Calculated properties

Compound	Symmetry	System	observed	Functional	Remark	Result
MgCdSn₂O₆	R3	neutral Mg antisite on the Sn site (site 1 of 2), 40-atom cell	-	PBE	-	calculated widest band gap in the vicinity of the Fermi level 1.562 eV; calculated ε(lowest unoccupied) − ε(highest occupied) 0.000 eV
GeSi₂N₄	Imma	-	-	PBEsol0	-	calculated widest band gap in the vicinity of the Fermi level 3.863 eV; calculated ε(lowest unoccupied) − ε(highest occupied) 3.863 eV
TiSiO₄	P2	neutral O vacancy (site 4 of 6), 36-atom cell	-	HSE06	-	calculated widest band gap in the vicinity of the Fermi level 4.175 eV; calculated ε(lowest unoccupied) − ε(highest occupied) 4.175 eV
MgCd₅S₃Se₃	Pm	neutral native Se interstitial, 24-atom cell	-	PBE	-	calculated widest band gap in the vicinity of the Fermi level 0.811 eV; calculated ε(lowest unoccupied) − ε(highest occupied) 0.811 eV
GaAl₃P₃As	Pmm2	-	-	HSE06@PBE	-	calculated widest band gap in the vicinity of the Fermi level 2.103 eV; calculated ε(lowest unoccupied) − ε(highest occupied) 2.103 eV
2H-MoS2	P63/mmc	Bi substituting for S, 1 in 16	-	PBE+D3(BJ)	-	calculated widest band gap in the vicinity of the Fermi level 0.539 eV; calculated ε(lowest unoccupied) − ε(highest occupied) 0.000 eV
LiBO2	I-42d	-	LiBO2 (P21/c): optical gap = 7.56 eV (vacuum-UV transmission cutoff)	PBE0@PBE	-	calculated widest band gap in the vicinity of the Fermi level 9.959 eV; calculated ε(lowest unoccupied) − ε(highest occupied) 9.959 eV
SbBr₃	C2/m	-	-	PBE0@PBE	-	calculated widest band gap in the vicinity of the Fermi level 3.671 eV; calculated ε(lowest unoccupied) − ε(highest occupied) 3.671 eV
Mo₂SSe₂Te	P3m1	substitutional P on the Te site, 1 in 4	-	optB88-vdW	-	calculated widest band gap in the vicinity of the Fermi level 0.338 eV; calculated ε(lowest unoccupied) − ε(highest occupied) 0.000 eV
B-Ta2O5	C2/c	neutral O interstitial, 28-atom cell	undoped Ta2O5 (phase not stated): band gap = 4.0 eV (approximate)	mBJ	-	calculated widest band gap in the vicinity of the Fermi level 4.262 eV; calculated ε(lowest unoccupied) − ε(highest occupied) 4.262 eV
Mo2Se3Te	P3m1	As substituting for Se (site 2 of 3), under -1.5% of biaxial strain in the (0001) plane, 1 in 27	Mo2Se3Te (alloy, P63/mmc): optical gap = 1.42 eV (1 layer, photoluminescence peak)	PBE+D3(BJ)	-	calculated widest band gap in the vicinity of the Fermi level 0.433 eV; calculated ε(lowest unoccupied) − ε(highest occupied) 0.000 eV
LiInO₂	I4₁/amd	under +1.2% of biaxial strain in the (001) plane	unstrained LiInO2 (tetragonal, I41/amd): band gap = 4.0 eV (powder, UV-vis diffuse reflectance)	PBE	-	calculated widest band gap in the vicinity of the Fermi level 2.107 eV; calculated ε(lowest unoccupied) − ε(highest occupied) 2.107 eV
In₂GaAlN₄	Pm	neutral Ga antisite on the Al site, 32-atom cell	-	HSE06@PBE	-	calculated widest band gap in the vicinity of the Fermi level 1.512 eV; calculated ε(lowest unoccupied) − ε(highest occupied) 1.512 eV
Ga₂Al₂P₃As	Cm	substitutional Si on the As site, 1 in 4	-	r2SCAN	-	calculated widest band gap in the vicinity of the Fermi level 1.402 eV; calculated ε(lowest unoccupied) − ε(highest occupied) 0.000 eV
La₂SbF₂Cl	P4mm	-	-	revPBE+D3(BJ)	-	calculated widest band gap in the vicinity of the Fermi level 0.266 eV; calculated ε(lowest unoccupied) − ε(highest occupied) 0.266 eV
willemite-II Si₃N₄	-	neutral native N interstitial, 28-atom cell	undoped Si3N4 (amorphous): band gap = 5.0 eV (298 K)	PBEsol	-	calculated widest band gap in the vicinity of the Fermi level 2.030 eV; calculated ε(lowest unoccupied) − ε(highest occupied) 0.101 eV
Mg₄SnGeSi₂N₈	P1	neutral Mg antisite on the Si site (site 2 of 2), 32-atom cell	-	PBEsol	-	calculated widest band gap in the vicinity of the Fermi level 2.577 eV; calculated ε(lowest unoccupied) − ε(highest occupied) 0.000 eV
SnGe₄SiN₈	C2/m	neutral Sn antisite on the Ge site (4-fold site), 28-atom cell	-	HSE06@PBE	-	calculated widest band gap in the vicinity of the Fermi level 2.870 eV; calculated ε(lowest unoccupied) − ε(highest occupied) 2.870 eV
Zr2GeSiO8	I-4	-	-	HSE06@PBE	-	calculated widest band gap in the vicinity of the Fermi level 6.052 eV; calculated ε(lowest unoccupied) − ε(highest occupied) 6.052 eV
WMoSTe3	P3m1	-	-	HSE06	-	calculated widest band gap in the vicinity of the Fermi level 0.889 eV; calculated ε(lowest unoccupied) − ε(highest occupied) 0.889 eV
HfSi₃O₈	C2/m	substitutional N on the O site (site 2 of 3), 12.5% N	-	PW91	-	calculated widest band gap in the vicinity of the Fermi level 2.491 eV; calculated ε(lowest unoccupied) − ε(highest occupied) 0.554 eV
Mg₂TiGeO₆	R3	substitutional Au on the Mg site (site 1 of 2), 1 in 8	-	PBEsol	-	calculated widest band gap in the vicinity of the Fermi level 1.111 eV; calculated ε(lowest unoccupied) − ε(highest occupied) 0.419 eV
SnGeSi₁₄	P4̄m2	neutral Si antisite on the Sn site, 64-atom cell	-	HSE06	-	calculated widest band gap in the vicinity of the Fermi level 0.985 eV; calculated ε(lowest unoccupied) − ε(highest occupied) 0.985 eV
InFe₃O₆	R3	substitutional Hg on the In site, 1 in 4	-	HSEsol	-	calculated widest band gap in the vicinity of the Fermi level 2.280 eV; calculated ε(lowest unoccupied) − ε(highest occupied) 0.384 eV; net spin magnetisation per cell 19 μB; maximum spin magnetic moment on a single atom 4.167 μB
CsTlClI	P4mm	neutral Cs antisite on the Tl site, 32-atom cell	-	r2SCAN	-	calculated widest band gap in the vicinity of the Fermi level 3.071 eV; calculated ε(lowest unoccupied) − ε(highest occupied) 3.071 eV
MgTiO₃	-	substitutional Cl on the O site in a sheet, 1 in 18	-	PBEsol	-	calculated widest band gap in the vicinity of the Fermi level 2.909 eV; calculated ε(lowest unoccupied) − ε(highest occupied) 0.429 eV
Mg₂SSe	I4̄m2	-	-	HSE06@PBE	-	calculated widest band gap in the vicinity of the Fermi level 3.618 eV; calculated ε(lowest unoccupied) − ε(highest occupied) 3.618 eV
Bi2InSbTe6	-	sheet	-	HSE06	-	calculated widest band gap in the vicinity of the Fermi level 0.769 eV; calculated ε(lowest unoccupied) − ε(highest occupied) 0.769 eV
Ba₂ZrSnO₆	Fm3̄m	neutral Sn vacancy, 40-atom cell	undoped BaZr0.5Sn0.5O3 (alloy, Pm-3m): band gap = 4.2 eV (UV-vis diffuse reflectance at room temperature)	LAK	doubtful: the moment doesn't fit the electron count, so bands are partly filled on this k-mesh	calculated widest band gap in the vicinity of the Fermi level 4.085 eV; calculated ε(lowest unoccupied) − ε(highest occupied) 0.000 eV
HfZrO₄	P4̄m2	neutral O vacancy (next to 2 Zr), 24-atom cell	-	SCAN	-	calculated widest band gap in the vicinity of the Fermi level 2.946 eV; calculated ε(lowest unoccupied) − ε(highest occupied) 1.395 eV
GeSiO₄	P2₁	neutral Ge antisite on the Si site, 24-atom cell	-	HSEsol	-	calculated widest band gap in the vicinity of the Fermi level 5.791 eV; calculated ε(lowest unoccupied) − ε(highest occupied) 5.791 eV
Al₃P₂As	P1	-	-	HSE06+D3(BJ)	-	calculated widest band gap in the vicinity of the Fermi level 2.134 eV; calculated ε(lowest unoccupied) − ε(highest occupied) 2.134 eV